First-principles data

Hf2Ge (#140), +3% [100] uniaxial strain | MS0 | calculated Eg: 0.0 eV; vs observed: unstrained Hf2Ge (I4/mcm): band gap = 0 eV (metallic, no gap)
ReAlGe (#129) | LDA | calculated Eg: 0.2 eV
Zr2AuCu (#25) | HSE06 | calculated Eg: 0.0 eV
ordered Sr2Ge0.5Sn0.5 (#166) | PBEsol | calculated Eg: 0.3 eV
ZrSnO4 (I-4m2) | DD-RSH-CAM | calculated Eg: 6.3 eV
BaHN (#107) | TASK | calculated Eg: 3.0 eV
GaSnSe (#12) | HSE06+D3(BJ) | calculated Eg: 0.0 eV
h-BN (#194), +1.5% shear deformation between [0001] and [1-100] | evGW@r2SCAN | calculated Eg: 6.7 eV; vs observed: unstrained BN (h-BN, P63/mmc): band gap = 5.97 eV (approximate)